{"formula": "K2S3 (dipotassium trisulfide)", "sg": "Cmc21, no. 36", "case": "+0.8% uniaxial deformation along [100]", "experimental value": "unstrained K2S3 (Cmc21): volume = 27.08 Å³/atom (diffraction)", "xc": "SevenNet-0+D3(BJ) (machine-learned potential)", "cell volume per atom [Å^3/atom]": 26}
{"formula": "Fe2TeSeS2", "sg": "Pm", "xc": "r2SCAN meta-GGA", "cell volume per atom [Å^3/atom]": 16}
{"formula": "AlB2-type NbB2", "sg": "P6/mmm", "xc": "SCAN", "cell volume per atom [Å^3/atom]": 9}
{"formula": "Zr2NiSi", "sg": "Amm2, no. 38", "xc": "PET-MAD-S 1.6 (machine-learned potential)", "cell volume per atom [Å^3/atom]": 18}